Benchmark for Na2MgInF7 (Pnma)

Volume. Calculations give 12.63 Å³/atom with r2SCAN. Measurements give 13.16 Å³/atom (diffraction).